First-principles data

## SrSc₂FeO₆ (#148)
HSE06 results
ΔE_f: -2.67 eV atom⁻¹

## SrMg₂Sb₂O₈ (#148), (0001) biaxial strain, ε = +0.75%
r2SCAN results
harmonic mean of the directional hole effective masses: 2.730 m_e
E_strain: 0.776 meV/atom
direction-averaged in-plane stress σ_ip (positive for tension): 1.403 GPa

## ZrS (P4/nmm)
PET-OMat-S (machine-learned potential) results
atomic volume: 18.1 Å³/atom
measured: volume 19.88 Å³/atom (diffraction)

## Fe₄PtNi (#65), biaxially strained by +1.6% in the (001) plane, cell otherwise fixed
MVS results
magnetic moment per atom: 2.11 Bohr magnetons per atom

## AuAg₄ (#71)
optPBE-vdW results
theoretical energy band gap: 0.00 eV

## Pb₅HgSe₆ (#12)
GFN1-xTB (tight binding) results
incompressibility: 88 GPa

## Si₄Se₅S (#12)
PBEsol results
lattice parameter along the a axis: 15.67 Å
cell length b: 3.505 Å
c: 7.414 Å
D_calc: 4.497 g/cc
average nearest-neighbor distance ⟨d_NN⟩: 2.462 Å
conventional-cell β: 102.1 deg

## ScNbMn₂ (#123)
PBEsol+SOC results
theoretical energy band gap: 0.00 eV

## TaW₃C₂N₂ (#8), uniaxial [001] strain of +1.6%
PBEsol results
average DOS within approximately ±0.2 eV of the Fermi level: 0.227 states/eV per atom
E_strain: 5.040 meV/atom
σ (uniaxial, tension positive): 9.763 GPa

## CaAuAs (#129)
HSE06 results
remark: doubtful: it includes the strain energy of another functional's geometry
ΔE_f: -0.78 eV atom⁻¹

## C₁₂H₁₀N₂Te₂ (#1), external pressure of 4.5 GPa
HISS results
theoretical E_g (direct): 2.388 eV

## GaAlPAs (#8)
r2SCAN results
atomic volume: 21.5 Å³/atom

## Cs2KMoF6 (Fm-3m)
WC results
magnetic moment per atom: 0.30 Bohr magnetons per atom

## Mo₂C (#62)
PBEsol results
remark: doubtful
optical constant k at λ = 589 nm: 2.994
optical constant k at λ = 193 nm: 2.290

## InPbTe₂ (#123)
HSE06 results
average DOS within approximately ±0.2 eV of the Fermi level: 0.315 states/eV per atom

## Ti3Rh5Al4 (Pmm2)
MACE-MPA-0 (machine-learned potential) results
ΔE_f: -0.78 eV atom⁻¹